Cd(C6H6PO2)Cl·H2O (C2/c): calculated and measured properties

Volume. Calculations give 10.67 Å³/atom with r²SCAN+rVV10. Experiment gives 11.03 Å³/atom (diffraction).